DFT results

According to r2SCAN meta-GGA, ZnBaPF (P4/nmm) has a cell volume per atom of 20 Å^3/atom. Measurements on it find a volume of 20.42 Å³/atom (293 K, diffraction).
At the r2SCAN meta-GGA level, MgAgLiS$_{2}$ (P3m1) shows a highest hole effective mass in any crystal direction of 3.29 mₑ, a splitting between the top two valence bands at the VBM of 0.08 eV, a smallest direct gap between the first and second conduction bands near the band edge of 2.63 eV, a minimum splitting between the top two valence bands near the VBM of 0.00 eV, an absolute CBM offset between spin channels of 0.00 eV and an energy separation between the VBM and the opposite-spin valence band edge of 0.00 eV.